Q: What does DFT (PBEsol) give for orthorhombic FeKCl₃ [Pnma]?
A: The V/N is 22.3 A^3/atom.
Measurements on it find a volume of 23.71 Å³/atom (diffraction).